Calculated properties

| Compound | Space group | Case | Theory | Remark | Magnetic moment [μB per atom] | lab value |
|---|---|---|---|---|---|---|
| MgFeO$_{3}$ | R$\bar{3}$ | ε$_{biax}$ = +1.5% in the (0001) plane | PBE | - | 0.40 | - |
| Ni$_{4}$Zn | R$\bar{3}$m | - | PBE | doubtful | 0.34 | - |
| CoRu | P6$_{3}$/mmc | - | BLYP | - | 0.75 | - |
| FeB | Cmcm | - | PBE | - | 0.73 | FeB (FeB type, Pnma): saturation moment per atom = 0.56 μB (bulk magnetic measurements) |
| FeCoGa$_{2}$ | Pmc2$_{1}$ | - | PBE | - | 0.69 | - |
| La$_{3}$Ni$_{5}$SiO$_{14}$ | P3 | - | PBE+U | - | 0.30 | - |
| CoNiPBr | P3m1 | - | r2SCAN | - | 0.54 | - |
| Co$_{3}$Cu | I4/mmm | ε$_{biax}$ = +1.6% in the (110) plane | AM05 | - | 1.24 | - |
| PtNi | Pmmn | - | PBEsol | - | 0.54 | Ni0.5Pt0.5 (alloy, Fm-3m): saturation moment per atom = 0.22 μB (average moment per atom) |
| Na$_{2}$MnN$_{2}$ | P$\bar{3}$m1 | - | PBEsol | - | 0.48 | - |
| MnZn$_{3}$ | R$\bar{3}$m | - | PBE | not the ground state | 0.71 | - |
| MgFeV2O6 | P1 | - | r2SCAN | - | 0.20 | - |
| CdI2-type CoBr$_{2}$ | - | opposite spins on successive (0001) layers | LDA | - | 0.00 | - |
| Bi$_{2}$RuFeO$_{6}$ | R3 | ε$_{biax}$ = -1.2% in the (0001) plane | PBEsol | - | 0.39 | - |
| ZnNi$_{2}$O$_{4}$ | Fd$\bar{3}$m | opposite spins on successive (001) layers | AM05 | - | 0.00 | - |
| EuZnGa$_{3}$ | Pm$\bar{3}$m | - | PBE+U | - | 0.47 | - |
| MoReTe$_{4}$ | P$\bar{6}$m2 | external pressure of 1 GPa | LDA | - | 0.07 | - |
| Co$_{2}$Cu$_{3}$Al$_{2}$ | R3m | ε$_{biax}$ = +1% in the (0001) plane | PBEsol | - | 0.36 | - |
| TiFeCoPt | P4mm | - | PBE | - | 0.84 | - |
| Y$_{9}$V$_{8}$Fe$_{2}$Ge$_{10}$ | Immm | - | PBE | - | 0.01 | - |
| alpha-Fe | - | - | MS2 | - | 2.06 | saturation moment per atom = 2.2 μB (bulk) |
| TiHf$_{2}$NbO$_{8}$ | P2 | - | PBEsol | - | 0.06 | - |
| Heusler Co2FeIn | Fm-3m | - | WC | - | 1.27 | - |
| B2 CoTi | Pm$\bar{3}$m | - | SCAN | - | 0.44 | - |
| V$_{4}$GeS$_{8}$ | F$\bar{4}$3m | - | PBE | - | 0.31 | - |
| Ca2Ti2MnO8 | C2/m | +1% biaxial strain in the (001) plane | r2SCAN | - | 0.23 | - |
| BaMn$_{2}$O$_{4}$ | Cmcm | - | PBE+U | - | 1.14 | - |
| VNbO$_{4}$ | Cmmm | opposite spins on successive (001) layers | PBE+U | - | 0.00 | - |
| CrMnO$_{4}$ | P2$_{1}$/m | -1.6% uniaxial deformation along [001] | PBEsol | - | 0.83 | unstrained Mn0.5Cr0.5O2 (alloy, orthorhombically distorted rutile, CaCl2 type, Pnnm): saturation moment per atom = 0.107 μB |
| Fe3Co2Ni | P4/mmm | -3.6% biaxial strain in the (001) plane, other dimensions held | r2SCAN | - | 2.15 | - |
| Li$_{2}$ScCoF$_{7}$ | Imma | - | PBE+U | - | 0.00 | - |
| Sr$_{2}$NiWO$_{6}$ | I4/m | - | mBJ | - | 0.20 | - |